Simulation summary

| compound | symmetry | system | experiment | method | remark | result |
|---|---|---|---|---|---|---|
| Ga3AlSbAs3 | Amm2 | - | - | r2SCANh | doubtful: it includes the strain energy of another functional's geometry | excess enthalpy over a mechanical mixture of Amm2 Ga3AlSb4 and Amm2 Ga3AlAs4 47.24 meV atom⁻¹ |
| GaS | R-3m | uniaxial strain ε = -2% along [11-20] | GaS (3-layer polytype, R-3m): band gap 2.55 eV (film, room-temperature photoluminescence) | HSE06+D3(BJ) | - | computed E_g 2.40 eV |